How well do first-principles methods describe pyrite-type SiAs2?

Volume. Calculations give 18.34 Å³/atom with OFR2, 19.03 Å³/atom with LAK, 18.13 Å³/atom with PBE0, 18.7 Å³/atom with optB86b-vdW, 18.78 Å³/atom with rev-vdW-DF2, 18.76 Å³/atom with r2SCAN-L, 18.21 Å³/atom with DFT-PBEsol, 18.5 Å³/atom with DFT-r2SCAN, 18.94 Å³/atom with DFT-PBE, 18.27 Å³/atom with PET-OMAD-S (machine-learned potential), 18.28 Å³/atom with r2SCANh, 17.87 Å³/atom with DFT (LDA), 18.09 Å³/atom with AM05 and 18.19 Å³/atom with DFT-HSE06. Measurements give 18.21 Å³/atom (diffraction).

Lattice constant a. Calculations give 6.031 Å with DFT-PBEsol, 6.044 Å with vdW-DF-cx, 6.031 Å with r2SCANh, 5.986 Å with DFT (LDA), 5.979 Å with HSEsol, 6.01 Å with revTPSS, 6.021 Å with DFT-HSE06, 6.083 Å with r2SCAN-L, 6.077 Å with optB86b-vdW, 6.056 Å with DFT-r2SCAN, 6.106 Å with DFT-PBE, 6.014 Å with PBE0, 6.082 Å with vdW-DF3-opt2 and 6.01 Å with AM05. In the lab it is 6.023 Å (diffraction).